[PET-OMAD-S (machine-learned potential)] AlBa2Si in #160: volume = 35.5 Å^3/atom
[r²SCAN] ordered Ga0.2In0.8As0.6P0.4 in #160, pressure: 2 GPa: computed min. direct gap = 0.294 eV
[LDA] In3PAs2 in I-4m2: Voigt–Reuss–Hill shear modulus = 29.50 GPa, E_VRH = 76.53 GPa, elastic tensor component C11 = 108.5 GPa, elastic tensor component C12 = 30.46 GPa, elastic tensor component C13 = 49.98 GPa, elastic tensor component C33 = 88.50 GPa
[rVV10] SeTeTi3 in #63: D(E) averaged from about 0.4 eV below to about 0.4 eV above EF = 0.819 states/eV per atom, Voigt–Reuss–Hill shear modulus = 25.60 GPa, E_VRH = 65.58 GPa, largest normal-mode wavenumber at the simulation cell's Brillouin-zone center = 296.0 1/cm, mixing energy relative to Ti3Te2 and Ti3Se2 in the I4/mmm structure = 4.727 meV atom⁻¹, Poisson's ratio (Voigt–Reuss–Hill average) = 0.281
[PET-OMat-S (machine-learned potential)] ordered Ti1.5Hf0.5Cu in #123: compression modulus = 113 GPa
[HSE03] C2I3N2Rb in #59: computed min. direct gap = 4.136 eV
[r²SCAN] wurtzite AlN in P63mc, +2.25% shear strain between [0001] and [11-20]: computed min. direct gap = 4.853 eV; vs experiment: unstrained AlN (wurtzite, P63mc): band gap = 6.2 eV (300 K, direct)
[rVV10] S2Se2TiV in #164: compression modulus = 40 GPa
[PBEsol] Al2GaN6Sc3 in #156: compression modulus = 161 GPa
[HSE06] In2ZnZr in #123: D(E) averaged from about 0.2 eV below to about 0.2 eV above EF = 0.217 states/eV per atom, ⟨vF⟩ = 9.914 10⁵ m/s, Voigt–Reuss–Hill shear modulus = 57.00 GPa, E_VRH = 141.8 GPa, elastic tensor component C11 = 166.0 GPa, elastic tensor component C12 = 50.21 GPa
[PBEsol] MgCd4Te2S3 in Cm: ΔHf = -0.63 eV/atom
[r²SCAN] AlO3Sc in #148: volume = 10.0 Å^3/atom; vs experiment: AlO3Sc (Pnma): volume = 9.30 Å³/atom (283 K, diffraction)